Calculated properties

| Crystal | Symmetry | Case | Theory | Remark | Result | measured |
|---|---|---|---|---|---|---|
| VWS3Te | P3m1 | - | PBE+D3(BJ) | - | net moment 0.11 μB/atom | - |
| MnCoP | Pnma | -1.5% biaxial strain in the (001) plane | DFT (PBE) | - | volume 11.1 Å³/atom | unstrained MnCoP (Pnma): volume = 11.64 Å³/atom (diffraction) |
| PbCd3Se2Te2 | Pm, monoclinic | - | HSE06@PBE | - | calculated band gap 1.50 eV | - |
| Sc3BiO6 | R-3 | R3 order with 12% unlike pairs | LAK | doubtful: it includes the strain energy of another functional's geometry | energy of formation -3.17 eV/atom | - |
| carborundum | Fmmm, orthorhombic | - | PET-MAD-S 1.6 (machine-learned potential) | - | volume 11.4 Å³/atom | SiC (R3m): volume = 10.33 Å³/atom (diffraction) |
| trigonal tellurium | - | (0001) biaxial strain, ε = -1% | CHGNet 0.3.0 (machine-learned potential) | doubtful: it relaxed to a cell whose proportions differ from the given one's by over 8% | energy relative to the unstrained cell 0.420 meV/atom; mean in-plane stress, positive in tension -0.172 GPa | - |
| β-pyrochlore CsOs2O6 | - | - | MACE-MPA-0 (machine-learned potential) | - | energy of formation -1.38 eV/atom | - |
| Cd2ZnTe3 | Imm2 | - | HSE06@PBE | - | calculated smallest direct gap 1.626 eV | - |
| Cd3ZnS4 | P3m1 | - | DFT (PBEsol) | - | density 4.744 g/cm³; mean distance to the nearest neighbour 2.443 Å; lattice constant a 4.023 Å; lattice constant c 13.26 Å; mean distance from the S site to its 4 nearest neighbours 2.473 Å | - |
| ordered Mg0.4Zn0.6O | Imm2, orthorhombic | - | DFT (PBEsol) | - | volume 11.8 Å³/atom | - |
| Ti4ZnPbC2 | P-6m2, hexagonal | -2% strain applied along the [11-20] axis | MACE-MPA-0 (machine-learned potential) | - | volume 14.7 Å³/atom | - |
| MoPdSi | F-43m, cubic | - | r2SCAN meta-GGA | - | density of states within about 0.2 eV of the Fermi level 0.422 states/eV per atom; mean Fermi velocity 1.919 10⁵ m/s; spin polarisation near the Fermi level 93.52 %; largest spin moment on one atom 1.688 μB | - |
| Ag2TaNbO6 | R-3 | - | DFT (PBEsol) | without LO-TO splitting | top optical phonon 882 cm-1 | - |
| Ni4GeSi3 | P21 | -3% biaxial strain in the (001) plane | SCAN | - | calculated band gap 0.00 eV | - |
| ordered Al0.25Ga0.75N | P-43m, cubic | keeping the Sc3AlN4 lattice | DFT-LDA | - | mean electron mass 0.12 m_e | - |
| BaSrZr2O6 | Amm2 | -3% biaxial strain in the (010) plane | DFT (PBE) | - | lattice constant a 8.154 Å; lattice constant b 6.072 Å; lattice constant c 5.779 Å; density 5.843 g/cm³; mean distance to the nearest neighbour 2.199 Å; shortest distance from O to its first shell of neighbours 2.017 Å | - |
| Sb2SSeTe | - | two-dimensional structure, ε_biax = +3% in plane | r²SCAN+D3(BJ) | doubtful | electron affinity 4.43 eV | - |
| EuCd2Sb2 | P-3m1, trigonal | at 6 GPa | r2SCAN meta-GGA | - | largest spin moment on one atom 6.862 μB | - |
| ordered WS0.25Se1.75 | Pm, monoclinic | - | HSE06@PBE | - | calculated band gap 1.25 eV | - |
| Sr2TiPbO6 | P4/mmm, tetragonal | - | DFT (PBE) | doubtful: the gap is so narrow that the bands may be inverted | mean electron mass 0.19 m_e | - |
| ordered Sc0.25Ga0.25Al0.5N | P-42m, tetragonal | - | r2SCAN meta-GGA | without LO-TO splitting | top optical phonon 718 cm-1 | - |
| CaF2-type cobalt disilicide | - | - | rSCAN | - | volume 12.6 Å³/atom | volume = 12.87 Å³/atom (diffraction) |
| ordered NaI0.75Cl0.25 | Pm-3m, cubic | - | PET-MAD-S 1.6+D3(BJ) (machine-learned potential) | - | longitudinal speed of sound in a polycrystal 3.303 km/s; transverse speed of sound in a polycrystal 1.938 km/s; elastic Debye temperature 206.3 K | - |
| TaMoSe4 | - | two-dimensional structure | DFT (PBEsol) | - | density of states within about 0.2 eV of the Fermi level 0.603 states/eV per atom | - |